Calculations on a two-dimensional (2D) nanosheet of ordered SnS1.8Se0.2 (Cm) (2 layers thick) with PBE+D3(BJ) (remark: doubtful) yield a VBM depth below vacuum of 6.40 eV.
As measured, MoS2 (2H monolayer, P63/mmc) has an ionisation energy of 6.02 eV (monolayer, UPS). Calculations on a two-dimensional (2D) nanosheet of 3R-molybdenum disulphide (2 layers thick) with DFT (LDA) (remark: doubtful) yield a VBM depth below vacuum of 5.62 eV.
Calculations on the (100) surface of GeSiN2O (P21) (14.4 Å film) with DFT-PBEsol yield a VBM depth below vacuum of 6.85 eV.
Calculations on a (010) slab of tantala (Pmmn) (thickness t = 6.5 Å) with DFT-PBE yield a VBM depth below vacuum of 5.58 eV.
With DFT-PBEsol, we obtain for the (001) surface of NaScSi2O6 (C2/c) (7.7 Å film) a VBM depth below vacuum of 5.61 eV.
With r2SCAN+rVV10, we obtain for a sheet of Bi2Sb2Se3Te3 (Cm) (2 layers) (remark: doubtful) a VBM depth below vacuum of 5.57 eV.
Calculations on a two-dimensional (2D) nanosheet of AgScP2S6 (P-31c) (1L) with rev-vdW-DF2 yield a VBM depth below vacuum of 6.38 eV.
When PbTe (Fm-3m) is measured, the ionisation energy is 4.9 eV (photoemission threshold). With rev-vdW-DF2, we obtain for the (001) surface of rock-salt PbTe (Fm-3m) (9.7 Å film) a VBM depth below vacuum of 4.66 eV.
In experiments on GaSe (P-6m2), the ionisation energy is 5.4 eV (ultraviolet photoemission in ultrahigh vacuum). Calculations on a two-dimensional (2D) nanosheet of 4H-gallium(II) selenide (3 layers thick) with PBE+D3 yield a VBM depth below vacuum of 5.27 eV.
Calculations on a (110) slab of β-zinc pyrovanadate (C2/m) (thickness t = 15.1 Å) with DFT-PBEsol yield a VBM depth below vacuum of 7.41 eV.
Calculations on a (010) slab of Cd2MgSeTe2 (Cm) (thickness t = 11.2 Å) with DFT-PBEsol yield a VBM depth below vacuum of 5.60 eV.
With rev-vdW-DF2, we obtain for a (11-20) slab of ordered PbS0.5Se0.5 (R-3m) (thickness t = 8.5 Å) a VBM depth below vacuum of 4.81 eV.
Calculations on a (010) slab of ordered Sn0.5Ge0.5O2 (P21/c) (thickness t = 9.4 Å) with DFT-PBE yield a VBM depth below vacuum of 7.97 eV.
When the (111) surface of Cu2O (Pn-3m) is measured, the ionisation energy is 5.62 eV (cuprite, simple cubic, (111) face, 300 K, photoemission with 6 eV laser light). With DFT-PBEsol, we obtain for a (111) slab of copper(I) oxide (Pn-3m) (thickness t = 4.9 Å) a VBM depth below vacuum of 5.25 eV.
Experiment gives SnO2 (P42/mnm) an ionisation energy of 8.6 eV. Calculations on the (001) surface of α-PbO2-type SnO2 (Pbcn) (10.6 Å film) with DFT (LDA) yield a VBM depth below vacuum of 7.50 eV.
Calculations on a (110) slab of chalcopyrite silver indium diselenide (thickness t = 8.6 Å) with LAK yield a VBM depth below vacuum of 5.92 eV.